Computed values

At the PBE+D3(BJ) level, ordered MoS0.5Se1.5 (P3m1, #156) shows a lattice parameter a of 3.244 Å, a lattice parameter c of 12.56 Å, a D_calc of 6.685 g/cc, an average nearest-neighbor distance ⟨dNN⟩ of 2.486 Å, a minimum first-shell distance around Mo of 2.412 Å and a maximum first-shell bond length around molybdenum of 2.530 Å.
At the DFT-PBEsol level, SmCo2Ge2 (I4/mmm) (-1.6% biaxial strain in the (001) plane) shows a lattice parameter a of 3.871 Å, a lattice parameter c of 10.43 Å, a D_calc of 8.787 g/cc, an average nearest-neighbor distance ⟨dNN⟩ of 2.451 Å, a minimum first-shell distance around Co of 2.298 Å and a maximum first-shell bond length around cobalt of 2.298 Å. In the lab, unstrained SmCo2Ge2 (I4/mmm) shows a = 4.008, c = 10.14 Å (single crystal, 295 K, single-crystal X-ray diffraction).
At the DFT-r2SCAN level, AgCuAl (C2/m, #12) shows a lattice parameter a of 9.078 Å, a lattice parameter b of 2.859 Å, a lattice parameter c of 7.283 Å, a D_calc of 7.544 g/cc, an average nearest-neighbor distance ⟨dNN⟩ of 2.638 Å and a lattice angle β of the conventional cell of 112.5 °.
At the DFT-PBEsol level, YSc2In3N6 (Cm, #8) shows a lattice parameter a of 16.88 Å, a lattice parameter b of 3.292 Å, a lattice parameter c of 5.653 Å, a D_calc of 6.808 g/cc, an average nearest-neighbor distance ⟨dNN⟩ of 2.269 Å and a lattice angle β of the conventional cell of 109.4 °.
At the DFT-PBE level, HfV4Bi9 (P4/n) shows a lattice parameter a of 9.033 Å and a lattice parameter c of 8.619 Å.
According to DFT-PBE, GaAs (P6_3/mmc, #194) has a lattice parameter a of 3.761 Å, a lattice parameter c of 6.467 Å, a D_calc of 6.065 g/cc, an average nearest-neighbor distance ⟨dNN⟩ of 2.707 Å and a minimum nearest-neighbour distance for Ga of 2.707 Å. As measured, GaAs (cubic, F-43m) has a density of 5.318 g/cm³ (300 K).
At the DFT-PBEsol level, K3Li3PAs (R3m) (+0.8% biaxial strain in the (0001) plane) shows a lattice parameter a of 5.903 Å, a lattice parameter c of 21.58 Å, a D_calc of 1.866 g/cc, an average nearest-neighbor distance ⟨dNN⟩ of 2.773 Å, a minimum first-shell distance around K of 3.216 Å and a maximum first-shell bond length around potassium of 4.007 Å.
At the DFT-PBE level, ordered Ta0.5Nb0.5N (Imm2, #44) shows a lattice parameter a of 2.953 Å, a lattice parameter b of 5.776 Å, a lattice parameter c of 5.114 Å, a D_calc of 11.49 g/cc, an average nearest-neighbor distance ⟨dNN⟩ of 2.233 Å and a minimum first-shell distance around Nb of 2.234 Å.